Computed values

Rh3Th7 (P6_3mc, No. 186) by r2SCAN => lattice constant a 9.999 Å, lattice constant c 6.303 Å; vs experiment: a = 10.031, c = 6.287 Å (D102)
D023 ZrAl3 (I4/mmm) by r2SCAN+rVV10 => energy of formation -0.5 eV/atom; vs experiment: formation enthalpy -206 kJ/mol (at 298 K, by solution calorimetry)
Re4Si7 (Cm, No. 8) by BEEF-vdW => volume 14 Å³/atom
γ-CuI (F-43m, No. 216) by HSEsol => electronic permittivity 5.18; vs experiment: electronic permittivity 5.5 (zincblende)
TbRbSe2 (R-3m, No. 166), geometry optimized at the r²SCAN+rVV10 level by CAM-B3LYP (remark: 4f levels left out) => computed least direct gap 6.29 eV
zinc blende InP by RPBE => computed band gap 0.4 eV; vs experiment: band gap 1.35 eV (cubic (-43m))
Al2SrO4 (P2_1, No. 4) by AM05 => lattice constant a 5.175 Å, lattice constant b 8.835 Å, lattice constant c 8.468 Å, cell angle β 93.59 degrees; vs experiment: a = 8.444, b = 8.822, c = 5.16 Å (298 K, powder diffraction, on the paper's own axes)
rhombohedral B4C (R-3m) by revPBE+D3 => longitudinal speed of sound 13.6 km/s, transverse speed of sound 8.39 km/s, Debye temperature 1417 K; vs experiment: longitudinal speed of sound 13800 m/s (rhombohedral, 300 K, nominally B4C), transverse speed of sound 8.7 km/s (ceramic, hot-pressed, 99.5% dense), Debye temperature 1370 K (calorimetric)
NaSb (P2_1/c, No. 14) by SCAN => computed least direct gap 0.77 eV; vs experiment: band gap 0.82 eV
CdTbCsSe3 (Cmcm, No. 63) by revPBE => energy of formation -1.3 eV/atom
KI (Fm-3m, No. 225) by B3LYP => lattice constant a 7.258 Å; vs experiment: a = 7.066 Å
γ-CsPbI3 (Pnma) by RPBE => lattice constant a 9.279 Å, lattice constant b 12.974 Å, lattice constant c 9.061 Å; vs experiment: a = 10.45, b = 4.796, c = 17.76 Å (single crystal, 295 K, single-crystal X-ray diffraction, on the paper's own axes)
NiCr2O4 (Fd-3m) by rVV10 => volume 10 Å³/atom; vs experiment: volume 10.24 Å³/atom (302 K, diffraction)
spinel Cr2CdSe4 by PBE0 => energy of formation -0.9 eV/atom
elpasolite BiNaCs2Cl6 by revPBE+D3 => energy of formation -1.8 eV/atom
W2BiSmO9 (Pnma, No. 62) by PBE+U (remark: 4f levels left out) => computed least direct gap 3.13 eV